Bi3SbSe2Te4 (R3m), +0.75% uniaxial strain along [1-100] by HSE06+D3(BJ) => theoretical band gap 0.63 eV
CaIr2SiGe (I4mm) by DFT-LDA => theoretical band gap 0.00 eV
CuP2 (P21/c) by GW (G0W0 from PBEsol) => theoretical band gap 1.22 eV [experimental value: band gap 1.51 eV (optical absorption edge at room temperature)]
Bi3S3O2 (I4/mmm), +1.5% uniaxial strain along [100] by HISS => theoretical band gap 0.91 eV
InAl2N3 (I-4m2) by HSE06 hybrid DFT => theoretical band gap 2.94 eV
ordered ZnS₀.₇₅Te₀.₂₅ (R3m, rhombohedral), uniaxially strained by -3% along [0001] by DFT-LDA => theoretical band gap 0.35 eV
orthorhombic antimony(III) selenide (Pnma, orthorhombic), under biaxial strain of -2% in the (010) plane by HSE06+D3 => theoretical band gap 1.31 eV [experimental value: unstrained Sb2Se3 (Pnma): band gap 1.2 eV (300 K)]
Sc₂CH₂ (P3̄m1, trigonal), at the lattice parameters of Sc₂CF₂ by HSE06+D3(BJ) => theoretical band gap 0.43 eV